Simulation summary

formula & space group & case & method & remark & result & experimental value \\
\hline
Bi2O2Se & #69 & - & PBEsol & - & unit-cell edge length a 5.474 Å; b-axis lattice constant 5.481 Å; length of lattice vector c 12.16 Å; density 9.632 g/cm^3; mean nearest-neighbour distance 2.503 Å; average nearest-neighbor distance around Bi (CN = 4) 2.313 Å & - \\
CaMg2As2 & P-3m1 & - & PBEsol & - & unit-cell edge length a 4.338 Å; length of lattice vector c 7.040 Å & a = 4.34, c = 7.13 Å (diffraction) \\
ordered WGe0.4Si1.6 & #107 & - & PBEsol & - & unit-cell edge length a 3.225 Å; length of lattice vector c 39.48 Å & - \\
In5BN4P2 & #156 & - & PBEsol & - & unit-cell edge length a 3.525 Å; length of lattice vector c 18.08 Å & - \\
Pd2LaScSb4 & #99 & - & PBE & - & unit-cell edge length a 4.464 Å; length of lattice vector c 9.603 Å; density 7.670 g/cm^3; mean nearest-neighbour distance 2.944 Å; average nearest-neighbor distance around Sc (CN = 12) 3.170 Å & - \\
Al5Ag & #12 & Zn_Ag, 1 in 6 & r2SCAN & - & unit-cell edge length a 14.71 Å; b-axis lattice constant 2.883 Å; length of lattice vector c 4.806 Å; average distance from the impurity site to the 12 nearest atoms 2.825 Å; change in cell volume per atom -0.489 % & - \\
GaIn2P2As & #156 & - & PBEsol & - & unit-cell edge length a 4.098 Å; length of lattice vector c 10.10 Å; density 4.930 g/cm^3; mean nearest-neighbour distance 2.490 Å; shortest interatomic distance 2.446 Å & - \\
Heusler VMn2Al & Fm-3m & - & PBE & doubtful & unit-cell edge length a 5.811 Å; density 6.356 g/cm^3; mean nearest-neighbour distance 2.516 Å; shortest interatomic distance 2.516 Å & a = 5.874 Å (L21, 298 K) \\
Sn2Ge3 & Cm & In substituting for Sn (next to 1 Ge and 3 Sn), 12.5% In & PBEsol & - & unit-cell edge length a 22.29 Å; b-axis lattice constant 4.171 Å; length of lattice vector c 6.077 Å; average distance from the impurity site to the 4 nearest atoms 2.740 Å; change in cell volume per atom -0.525 % & - \\
Cu4OSe & #215 & - & PBEsol & - & unit-cell edge length a 4.661 Å; density 5.727 g/cm^3; mean nearest-neighbour distance 1.891 Å; average nearest-neighbor distance around Se (CN = 4) 2.209 Å & - \\
WS2 & - & atomically thin sheet & PBE & - & unit-cell edge length a 3.186 Å; distance between the outermost atomic planes 3.144 Å & - \\
Ga & #225 & - & r2SCAN & - & unit-cell edge length a 4.150 Å; density 6.477 g/cm^3; mean nearest-neighbour distance 2.935 Å; average nearest-neighbor distance around Ga (CN = 12) 2.935 Å & Ga (alpha (A11), Cmce): density = 5.91 g/cm³ \\
NbWS3Se & P1 & - & r2SCAN+D3(BJ) & - & unit-cell edge length a 3.287 Å; b-axis lattice constant 5.700 Å; length of lattice vector c 12.79 Å & - \\
hexagonal AlPdY & #189 & - & PBE & - & unit-cell edge length a 7.171 Å; length of lattice vector c 4.061 Å; density 6.123 g/cm^3; mean nearest-neighbour distance 2.787 Å; average nearest-neighbor distance around Pd (CN = 9) 2.858 Å & a = 7.22, c = 3.943 Å (300 K, X-ray powder diffraction) \\
MgCr2S4 & Fd-3m & - & r2SCAN & - & unit-cell edge length a 10.17 Å & a = 10.143 Å (powder) \\
GeSi2 & #12 & P_Si (site 3 of 4), 1 in 16 & PBEsol & - & unit-cell edge length a 20.09 Å; b-axis lattice constant 3.903 Å; length of lattice vector c 6.755 Å; average distance from the impurity site to the 4 nearest atoms 2.364 Å; change in cell volume per atom -0.920 % & - \\